First-principles data

We ran DFT-r2SCAN on brookite TiO2 (space group Pbca) and found that its volume is 10.7 Å³ per atom. When TiO2 (Pbca) is measured, the volume is 10.72 Å³/atom (diffraction).
We ran DFT-r2SCAN on YScAl4N6 (space group Cm) and found that its volume is 10.1 Å³ per atom.
When PrCoSb (space group Amm2) is calculated with DFT-PBE, the volume is 22.6 Å³ per atom.
When NbReS3Te (space group P3m1) is calculated with DFT (LDA), the volume is 18.3 Å³ per atom.